Calculated properties

## stannous sulfide (SnS) (space group Pnma, orthorhombic)
PBE results
calculated electronic band gap: 0.61 eV
experiment: band gap 1.15 eV (orthorhombic layered, 80 K, optical absorption)

## Sb2 Se1 Te2 (space group R3m, rhombohedral)
PBE+D3 results
calculated electronic band gap: 0.17 eV
experiment: Sb2 Se1 Te2 (alloy, R-3m): band gap 0.38 eV (4.2 K, infrared transmission)

## Cl6 Cs1 In1 Li1 Rb1 (space group F-43m, cubic)
HSE06@PBE results
calculated electronic band gap: 4.33 eV

## Mo2 S3 Se1 (space group P21/m, monoclinic), freestanding sheet, 2 ML
HSE06@PBE results
calculated electronic band gap: 1.76 eV
experiment: Mo2 S3 Se1 (alloy, P63/mmc): optical gap 1.79 eV (1 layer, photoluminescence)

## As1 Bi1 Se1 Te2 (space group R3m, rhombohedral), freestanding sheet, 2 ML
optB86b-vdW results
calculated electronic band gap: 0.40 eV

## CuGaSSe (space group Cc)
HSE06 results
calculated electronic band gap: 1.77 eV
experiment: CuGaSSe (I-42d): optical gap 1.92 eV (temperature not clearly stated, probably 77 K, absorption)

## Cd2 S3 Se2 Zn3 (space group R3m, rhombohedral)
LAK results
calculated electronic band gap: 2.14 eV

## CrPtTe4 (space group P-3m1), (10-10) surface, 13.7 Å film
PBEsol results
calculated electronic band gap: 0.00 eV

## BiSbSTe2 (space group R3m)
HSE06 results
calculated electronic band gap: 0.67 eV

## C5 Ge1 Si2 (space group Cm, monoclinic), (010) face, film 7.5 angstroms in thickness
LDA results
calculated electronic band gap: 0.00 eV

## Cl6 Si1 Zn1 (space group R-3, rhombohedral)
HSE06@PBE results
calculated electronic band gap: 3.39 eV

## B20 PtGa
LDA results
calculated electronic band gap: 0.00 eV
experiment: band gap 0 eV (B20, a metal, no gap)

## plumbous iodide (PbI2) (space group Cmce, orthorhombic), freestanding sheet, 1L
HSE06@PBE results
calculated electronic band gap: 3.25 eV
experiment: PbI2 (R-3m): band gap 2.98 eV (film, 1 layer, scanning tunnelling spectroscopy)

## gamma-GaSe (space group R3m)
r2SCAN+D4 results
calculated electronic band gap: 1.44 eV
experiment: band gap 2.1 eV (Photoluminescence)

## BNT (NaBiTi2O6) (space group C2/m, monoclinic)
PBEsol results
calculated electronic band gap: 2.74 eV
experiment: Bi0.5Na0.5TiO3 (rhombohedral perovskite, R3c): band gap 3.3 eV

## hexagonal cadmium(II) telluride, (10-10) face, film 16.2 angstroms in thickness
LDA results
calculated electronic band gap: 0.88 eV
experiment: CdTe (P63mc): band gap 1.47 eV (film, UV-Vis absorption)

## S4 Sc6 Se3 Te2, freestanding sheet
PBE results
calculated electronic band gap: 1.23 eV

## Sc3InGa2N6 (space group C2/m)
mBJ results
calculated electronic band gap: 1.54 eV

## Al2 As1 Ga1 P1 Sb1 (space group P1, triclinic)
PBEsol+D3 results
calculated electronic band gap: 1.13 eV

## As1 P1 Si2, freestanding sheet
GLLB-SC results
calculated electronic band gap: 2.89 eV

## YSc2N3 (space group P-3m1), (10-10) surface, 8.5 Å film
PBEsol results
calculated electronic band gap: 0.00 eV

## Ge1 O6 Sn2 Zn1 (space group R3, rhombohedral)
r2SCAN0 results
calculated electronic band gap: 2.86 eV

## Mo1 S1 Se1 (space group Cm, monoclinic), freestanding sheet, 2 ML
PBE+D3(BJ) results
calculated electronic band gap: 1.09 eV
experiment: Mo1 S1 Se1 (P3m1): band gap 1.96 eV (film, 1 layer, 13 K, scanning tunnelling spectroscopy)

## GeSe, sheet
HSEsol results
calculated electronic band gap: 1.28 eV

## Ge1 Si1 (space group Iba2, orthorhombic)
PBEsol results
calculated electronic band gap: 0.00 eV
experiment: Si0.5Ge0.5 (alloy, amorphous): optical gap 1.45 eV (film, hydrogenated a-Si,Ge:H, about 50 at.% Ge, glow discharge, Tauc plot)

## In1 Rb1 Te2 (space group I4/mcm, tetragonal), (101) face, film 5.6 angstroms in thickness
r²SCAN results
calculated electronic band gap: 2.25 eV

## Al5 As3 P2 (space group R3m, rhombohedral), (11-20) face, film 7.9 angstroms in thickness
HSE06 results
calculated electronic band gap: 1.94 eV

## lutetium nickel borocarbide (LuNi2B2C) (space group I4/mmm, tetragonal), (100) face, film 3.4 angstroms in thickness
r²SCAN results
calculated electronic band gap: 0.00 eV
experiment: bulk LuNi2B2C (I4/mmm): band gap 0 eV (a metal, no gap)

## S1 Se1 Sn1 (space group P-3m1, trigonal), freestanding sheet, 2 ML
LDA results
calculated electronic band gap: 0.73 eV
experiment: S1 Se1 Sn1 (alloy, P-3m1): band gap 1.59 eV (nanostructure, diffuse reflectance)

## N2 Si1 Sr1 (space group P21/c, monoclinic), (010) face, film 10.9 angstroms in thickness
HSE06@PBE results
calculated electronic band gap: 3.19 eV
experiment: bulk N2 Si1 Sr1 (P21/c): optical gap 4.2 eV (roughly, at an unstated temperature)

## LaZnSbO (space group P4/nmm), (100) surface, 4.2 Å film
HSEsol results
calculated electronic band gap: 1.25 eV

## Ti2GeSi3 (space group P2/c)
RPBE results
calculated electronic band gap: 0.00 eV